Computed values

At the r²SCAN+rVV10 level, Ti₃IrPt₂Si₃ (space group P3m1, trigonal) shows a calculated electronic band gap of 0.00 eV.

At the r2SCAN meta-GGA level, Ba₂La₂O₅ (space group P2₁/c, monoclinic) (+1.5% biaxial strain in (001), no Poisson relaxation) (remark: doubtful) shows a hole effective mass (harmonic mean over directions) of 3.699 m_0.

At the DFT (PBEsol) level, YScAl4N6 (space group Pm) shows a calculated electronic band gap of 1.19 eV.

According to LAK, Sc4InC2Pb (space group P-6m2) has a DOS near E_F (about ±0.2 eV) of 0.278 states/eV per atom.

According to DFT-LDA, CsSrH₃ (space group Pm3̄m, cubic) (ε_[001] = +2%, uniaxial) has a static dielectric constant of 21.5.

At the N12 level, CoNi₃Cu₂ (space group P3m1, trigonal) shows a magnetic moment per atom of 0.50 μB per atom.

At the rev-vdW-DF2 level, Mo₂O₂ICl₇ (space group P1, triclinic) shows a calculated minimum direct energy gap of 0.597 eV.

According to DFT (PBEsol), CsPbBr₃ (space group Cmcm, orthorhombic) (ε_[100] = -1%, uniaxial) has a V/N of 37.0 Å3/atom. In experiments on unstrained CsPbBr3 (Pnma), the volume is 39.66 Å³/atom (293 K, diffraction).

According to r2SCAN meta-GGA, Ni₅AgIn₉ (space group P31m, trigonal) (+2% biaxial strain in (0001), no Poisson relaxation) has an average nearest-neighbour interatomic distance of 2.663 Å, a minimum distance from In to its nearest neighbors of 2.653 Å and a distance from In to its farthest first-shell neighbor of 3.375 Å.

According to DFT (PBEsol), NpAu₂Si₂ (space group I4/mmm, tetragonal) has a DOS near E_F (about ±0.2 eV) of 1.702 states/eV per atom, a spin polarization near the Fermi level of 85.20 % and a maximum local spin moment of 3.754 Bohr magnetons.

At the r2SCAN meta-GGA level, Sc₃FeN (space group Pm3̄m, cubic) shows a C44 of 75.55 GPa, a maximum local spin moment of 2.788 Bohr magnetons, a Poisson's ratio ν_H in the Hill approximation of 0.234, a longitudinal sound velocity v_l (polycrystalline) of 7.122 km s⁻¹, a v_t (polycrystal) of 4.199 km s⁻¹ and a Debye characteristic temperature from elastic data of 540.2 K.

At the SevenNet-0 (machine-learned potential) level, Hf₄FeIr₃ (space group I4/mmm, tetragonal) shows a formation energy of -0.79 eV per atom.

According to DFT (PBEsol), TmMn2Ge2 (space group I4/mmm) (-3% biaxial strain in the (110) plane) has a V/N of 15.4 Å3/atom.

According to SevenNet-l3i5 (machine-learned potential), Cd₄Pd₂GaAl (space group P6̄m2, hexagonal) (under biaxial strain of -1.2% in the (0001) plane) has a V/N of 18.8 Å3/atom.

According to DFT (PBEsol), LiHSe (space group Pmc2₁, orthorhombic) (using the LiHS cell parameters) has a one-third of the trace of the high-frequency dielectric tensor of 4.217 and a direction-averaged n(0) of 2.054.

At the mBJ level, ScAgSe2 (space group P-3m1) (+1.5% biaxial strain in the (10-10) plane) shows a hole effective mass (harmonic mean over directions) of 0.360 m_0.

At the PET-OMat-S (machine-learned potential) level, ZrPtSi3 (space group P2/m) shows an incompressibility of 144 GPa.

According to CHGNet 0.3.0 (machine-learned potential), Ba₃V₂O₃S₄ (space group P6₃, hexagonal) has a V/N of 23.0 Å3/atom. Experimentally, it has a volume of 22.12 Å³/atom (293 K, diffraction).

According to DFT-LDA, VGe₂ (space group I4/mmm, tetragonal) has a C13 of 78.43 GPa, a C33 of 292.9 GPa, a C44 of 157.0 GPa, a Poisson's ratio ν_H in the Hill approximation of 0.187, a longitudinal sound velocity v_l (polycrystalline) of 6.253 km s⁻¹ and a v_t (polycrystal) of 3.879 km s⁻¹.

According to vdW-DF3-opt2, Li₅PSe (space group P4/mmm, tetragonal) has a calculated electronic band gap of 1.35 eV.

According to HSE06+BSE, HgB₂GeO₆ (space group R3̄, rhombohedral) (-2.25% biaxial strain in (112̄0), no Poisson relaxation) has a lowest direct exciton binding energy of 0.577 eV and an index of refraction n at a wavelength of 589 nm accounting for electron-hole attraction of 1.965.

At the r²SCAN+D3(BJ) level, CO2-III (space group Cmce) (+1.5% biaxial strain in the (010) plane) shows a V/N of 14.2 Å3/atom. Measurements on unstrained CO2 (Pa-3) find a volume of 14.82 Å³/atom (150 K, diffraction).

According to GLLB-SC, C6H14Se5 (space group C2) (at 3 GPa) (remark: doubtful) has a hole effective mass (harmonic mean over directions) of 1.391 m_0.

At the TASK level, SiO₂ (space group P6₃22, hexagonal) (under uniaxial strain of -2.4% in the [0001] direction, other dimensions fixed) shows a hole effective mass (harmonic mean over directions) of 1.622 m_0.

According to PET-OMAD-S (machine-learned potential), InAl₃N₂As₂ (space group Cmm2, orthorhombic) (remark: doubtful: it relaxed to a cell whose proportions differ from the given one's by over 8%) has a polycrystalline shear modulus in the Voigt-Reuss-Hill approximation of 44.77 GPa, a VRH Young's modulus of 117.0 GPa, a Poisson's ratio ν_H in the Hill approximation of 0.306, a longitudinal sound velocity v_l (polycrystalline) of 5.913 km s⁻¹, a v_t (polycrystal) of 3.124 km s⁻¹ and a Debye characteristic temperature from elastic data of 405.1 K.

According to r²SCAN+rVV10, InSbTe₂ (space group R3m, rhombohedral) has a formation energy of -0.15 eV per atom.

According to DFT (PBEsol), MgHfF₆ (space group P3̄1c, trigonal) has a V/N of 13.7 Å3/atom.

At the DFT-LDA level, epsilon-TeI₄ (under biaxial strain of +1.2% in the (001) plane) shows an effective mass of electrons of 1.34 m_0.

According to PET-MAD-S 1.6 (machine-learned potential), ZnPo (space group P63mc) has a polycrystalline shear modulus in the Voigt-Reuss-Hill approximation of 18.51 GPa, a VRH Young's modulus of 48.44 GPa, an energy relative to zinc blende of 6.30 meV atom⁻¹, a Poisson's ratio ν_H in the Hill approximation of 0.308, a longitudinal sound velocity v_l (polycrystalline) of 3.048 km s⁻¹ and a v_t (polycrystal) of 1.604 km s⁻¹.

According to DFT (PBEsol), A15 Cr3Ru (space group Pm-3n) (remark: doubtful: the average over energy may be far from the value at the Fermi level itself, and can even change the other way) has a DOS near E_F (about ±0.2 eV) of 1.445 states/eV per atom.

At the EAM (force field) level, Ag2Cu7 (space group Immm) shows a polycrystalline shear modulus in the Voigt-Reuss-Hill approximation of 33.36 GPa, a VRH Young's modulus of 91.56 GPa, a Poisson's ratio ν_H in the Hill approximation of 0.372, a longitudinal sound velocity v_l (polycrystalline) of 4.248 km s⁻¹, a v_t (polycrystal) of 1.915 km s⁻¹ and a Debye characteristic temperature from elastic data of 270.7 K.

At the DFT (PBEsol) level, Ba₃EuTi₄O₁₀ (space group I4/mmm, tetragonal) shows a formation energy of -2.98 eV per atom.